First-principles data

Crystal	Space group	System	Functional	Result	observed
MnCoSi₂	#4	-	DFT-PBEsol	lattice parameter a 4.447 Å; b-axis lattice constant 4.385 Å; c 4.452 Å; mass density 6.506 g/cc; average nearest-neighbor distance 2.268 Å; conventional unit-cell parameter β 90.52 degrees	-
PbTe	P63/mmc	-2% uniaxial strain along [0001]	DFT-HSE06	lattice parameter a 4.565 Å; c 7.755 Å; mass density 7.945 g/cc; average nearest-neighbor distance 3.272 Å; distance from tellurium to the closest atom in its first coordination shell 3.272 Å; d_max from Te to its first coordination shell 3.272 Å	unstrained PbTe (cubic, Fm-3m): density = 8242 kg/m³ (300 K)
C₅H₅NO₃	#62	pressurized to 2 GPa	r2SCAN+D3(BJ)	lattice parameter a 7.108 Å; b-axis lattice constant 5.799 Å; c 11.73 Å; mass density 1.746 g/cc; average nearest-neighbor distance 1.164 Å; distance from carbon to the closest atom in its first coordination shell 1.080 Å	C5H5NO3 (Pnma): a = 7.254, b = 6.47, c = 12.273 Å (293 K, diffraction, on the paper's own axes)
InVO₄	#63	+2% (001) biaxial strain	DFT-HSE06	lattice parameter a 5.834 Å; b-axis lattice constant 8.754 Å; c 6.559 Å; mass density 4.556 g/cc; average nearest-neighbor distance 1.775 Å; distance from indium to the closest atom in its first coordination shell 2.158 Å	InVO4 (Cmcm): a = 5.733, b = 8.501, c = 6.559 Å (powder XRD, on the paper's own axes); unstrained InVO4 (phase not stated): density = 4.61 g/cm³ (crystalline phase)